First-principles data

- In4SeS2 (No. 166), on the lattice of Bi4SeS2: r²SCAN+rVV10 density of states within about 0.2 eV of the Fermi energy 0.289 states/eV per atom
- Cu3Co4Fe (No. 47), +3% biaxial strain in the (100) plane, other dimensions held: PBEsol density of states within about 0.2 eV of the Fermi energy 1.028 states/eV per atom, DOS spin polarization near EF -66.68 %, largest local magnetic moment (spin contribution) 2.678 μ_B, ΔE vs. the undeformed cell 23.52 meV per atom, average in-plane stress (tensile positive) 10.70 GPa
- Au4Ni (No. 139): vdW-DF-cx density of states within about 0.2 eV of the Fermi energy 0.478 states/eV per atom
- Sn2TaTi3 (No. 164): revTPSS density of states within about 0.2 eV of the Fermi energy 0.746 states/eV per atom
- AlFe2B2 MAB phase, +3.6% uniaxial strain along [100]: SCAN density of states within about 0.2 eV of the Fermi energy 0.176 states/eV per atom, DOS spin polarization near EF 38.29 %, largest local magnetic moment (spin contribution) 1.591 μ_B; vs expt.: unstrained AlFe2B2 (Cmmm): ordered moment 1.3 μB (for Fe, 8 K, neutron powder diffraction)
- Ni5Pt2Co (No. 139): PBEsol density of states within about 0.2 eV of the Fermi energy 1.381 states/eV per atom, DOS spin polarization near EF -67.57 %, largest local magnetic moment (spin contribution) 1.860 μ_B
- CsCl-type indium monoselenide: PBEsol density of states within about 0.2 eV of the Fermi energy 0.405 states/eV per atom, ⟨vF⟩ 7.694 10⁵ m/s
- GaNiPdTi (No. 216): PBEsol density of states within about 0.2 eV of the Fermi energy 0.831 states/eV per atom, ⟨vF⟩ 2.805 10⁵ m/s, arithmetic mean of the Voigt and Reuss shear moduli 30.34 GPa, Hill-averaged Young's modulus 86.18 GPa, stiffness matrix element C11 188.2 GPa, stiffness matrix element C12 175.4 GPa
- Pt2NbSSe5 (No. 8): rev-vdW-DF2 density of states within about 0.2 eV of the Fermi energy 0.477 states/eV per atom
- InCu2AuCo2 (No. 156): MS-B86bl density of states within about 0.2 eV of the Fermi energy 0.741 states/eV per atom, DOS spin polarization near EF -57.16 %, largest local magnetic moment (spin contribution) 1.591 μ_B
- AlTaTi (No. 194): rSCAN density of states within about 0.2 eV of the Fermi energy 0.369 states/eV per atom
- Sc2AsSb (R-3m): TM density of states within about 0.2 eV of the Fermi energy 0.190 states/eV per atom, ⟨vF⟩ 6.695 10⁵ m/s, relative total energy (P63/mmc phase taken as zero) 10.08 meV per atom
- CoZrNbSi2 (No. 12): MS-PBEl density of states within about 0.2 eV of the Fermi energy 0.467 states/eV per atom
- PbGe3C2 (P3m1), -2.25% biaxial strain in the (11-20) plane, other dimensions held: r²SCAN density of states within about 0.2 eV of the Fermi energy 0.099 states/eV per atom, ΔE vs. the undeformed cell 14.21 meV per atom, average in-plane stress (tensile positive) -5.771 GPa
- Ti3Zr3N (No. 1): r²SCAN density of states within about 0.2 eV of the Fermi energy 0.889 states/eV per atom
- BaMg2LaCo (P4/mmm): LDA density of states within about 0.2 eV of the Fermi energy 0.772 states/eV per atom
- TaTi5 (No. 189), +2.4% uniaxial strain along [0001]: PBEsol+SOC density of states within about 0.2 eV of the Fermi energy 1.501 states/eV per atom, ΔE vs. the undeformed cell 4.477 meV per atom, uniaxial stress (tension positive) 3.554 GPa
- HfScLu3N4 (No. 8), +1.5% shear strain between [010] and [100]: optPBE-vdW density of states within about 0.2 eV of the Fermi energy 0.317 states/eV per atom
- Al3Cu2 (No. 164), +0.8% biaxial strain in the (10-10) plane: PBEsol+D3 density of states within about 0.2 eV of the Fermi energy 0.266 states/eV per atom
- TaMoRuIr5 (Pmm2): r²SCAN density of states within about 0.2 eV of the Fermi energy 0.438 states/eV per atom
- MoP (molybdenum phosphide) (No. 187), +2% biaxial strain in the (11-20) plane: r²SCAN+D3(BJ) density of states within about 0.2 eV of the Fermi energy 0.372 states/eV per atom, ⟨vF⟩ 6.401 10⁵ m/s, ΔE vs. the undeformed cell 17.44 meV per atom, average in-plane stress (tensile positive) 9.605 GPa
- Fe3C (iron carbide) (No. 167), spins up-up-down: PBEsol (remark: doubtful) density of states within about 0.2 eV of the Fermi energy 1.185 states/eV per atom, energy difference E − E(ferromagnetic start) 90.04 meV per Fe atom
- In3Gd3Si (No. 44): r²SCAN (remark: doubtful: the average over energy may be far from the value at the Fermi level itself, and can even change the other way) density of states within about 0.2 eV of the Fermi energy 0.473 states/eV per atom
- Al2Co5Zr (No. 166): HISS (remark: doubtful: the run may have ended in a false, metastable or unconverged electronic or spin state) density of states within about 0.2 eV of the Fermi energy 0.293 states/eV per atom, DOS spin polarization near EF 1.92 %, largest local magnetic moment (spin contribution) 1.944 μ_B
- CoMn5 (No. 38): LDA density of states within about 0.2 eV of the Fermi energy 1.214 states/eV per atom
- InTe (Fm-3m), +2% uniaxial strain along [110]: HSE06 density of states within about 0.2 eV of the Fermi energy 0.431 states/eV per atom, ⟨vF⟩ 10.55 10⁵ m/s, ΔE vs. the undeformed cell 1.786 meV per atom, uniaxial stress (tension positive) 1.148 GPa
- YRu3AlP (P-6m2): HSEsol (remark: doubtful) density of states within about 0.2 eV of the Fermi energy 0.646 states/eV per atom
- GaCo2PtSc4 (No. 166): PBEsol density of states within about 0.2 eV of the Fermi energy 0.506 states/eV per atom, DOS spin polarization near EF 11.51 %, arithmetic mean of the Voigt and Reuss shear moduli 50.51 GPa, Hill-averaged Young's modulus 132.7 GPa, stiffness matrix element C11 192.2 GPa, stiffness matrix element C12 87.05 GPa
- Pd6MnZr (No. 123): HSE12s density of states within about 0.2 eV of the Fermi energy 0.349 states/eV per atom, DOS spin polarization near EF -3.74 %, largest local magnetic moment (spin contribution) 4.597 μ_B
- CsKTl2Pb2 (P4mm): r²SCAN (remark: doubtful: the k-mesh, or the interpolation on it, may be too coarse) density of states within about 0.2 eV of the Fermi energy 0.316 states/eV per atom
- CuNi3Co3 (No. 8), on the lattice of Co3Pt3Cu: r²SCAN density of states within about 0.2 eV of the Fermi energy 0.941 states/eV per atom, DOS spin polarization near EF -68.08 %, largest local magnetic moment (spin contribution) 2.146 μ_B
- CuCo2Hf4 (No. 166): PBEsol density of states within about 0.2 eV of the Fermi energy 1.029 states/eV per atom